At the r²SCAN level, α-TeO2 (P4_12_12) (ε_[100] = +2.4%, uniaxial) (remark: without LO-TO splitting) shows a highest-frequency Γ mode without LO–TO splitting of 779 cm^-1. In the lab, unstrained TeO2 (alpha-TeO2 tetragonal, P41212) shows a highest zone-centre phonon of 784 cm⁻¹ (single crystal, polarized Raman).
At the MACE-MPA-0 (machine-learned potential) level, tetragonal Zn2Pt4HfMg (P4/mmm) (remark: without LO-TO splitting) shows a highest-frequency Γ mode without LO–TO splitting of 286 cm^-1.
At the PET-OMAD-S (machine-learned potential) level, α-GeTe (+0.75% shear deformation between [0001] and [1-100]) (remark: without LO-TO splitting) shows a highest-frequency Γ mode without LO–TO splitting of 108 cm^-1. Experimentally, unstrained GeTe (rhombohedral ferroelectric, R3m) has a highest zone-centre phonon of 127 cm⁻¹ (Raman scattering).
According to PET-OMat-S (machine-learned potential), cubic FeV3 (Pm-3n) (under biaxial strain of -2.25% in the (001) plane, other dimensions fixed) (remark: without LO-TO splitting) has a highest-frequency Γ mode without LO–TO splitting of 389 cm^-1.
According to HSE, monoclinic HfO2 (C2/m) (remark: without LO-TO splitting) has a highest-frequency Γ mode without LO–TO splitting of 796 cm^-1. Experimentally, HfO2 (P21/c) has a highest zone-centre phonon of 773 cm⁻¹ (Raman scattering).
According to r²SCAN, orthorhombic Li2H4O2BrI (Pmm2) (ε_[001] = -1%, uniaxial) (remark: without LO-TO splitting) has a highest-frequency Γ mode without LO–TO splitting of 3580 cm^-1.
According to GGA-PBEsol, zinc-blende CdS ((111) in-plane biaxial strain of +3%) (remark: without LO-TO splitting) has a highest-frequency Γ mode without LO–TO splitting of 223 cm^-1. In experiments on CdS (F-43m), the highest zone-centre phonon is 246 cm⁻¹ (film, 4.1 nm, 100 K, in situ resonant Raman).
At the r²SCAN level, trigonal Mn2SrSb2 (P-3m1) ((0001) in-plane biaxial strain of -1%) (remark: not the ground state; doubtful: it relaxed to a cell whose proportions differ from the given one's by over 8%; without LO-TO splitting) shows a highest-frequency Γ mode without LO–TO splitting of 179 cm^-1.
According to GGA-PBEsol, BaZrAs2O8 (P-3) (remark: without LO-TO splitting) has a highest-frequency Γ mode without LO–TO splitting of 944 cm^-1.
According to HSE, cubic Cu4AgZr (F-43m) (remark: without LO-TO splitting) has a highest-frequency Γ mode without LO–TO splitting of 309 cm^-1.
At the HSEsol level, MoPt2-type Pt2V (Immm) (under biaxial strain of -2.25% in the (010) plane, other dimensions fixed) (remark: without LO-TO splitting) shows a highest-frequency Γ mode without LO–TO splitting of 272 cm^-1.
At the GGA-PBEsol level, hexagonal NaGeP (P6_3mc) (remark: without LO-TO splitting) shows a highest-frequency Γ mode without LO–TO splitting of 370 cm^-1.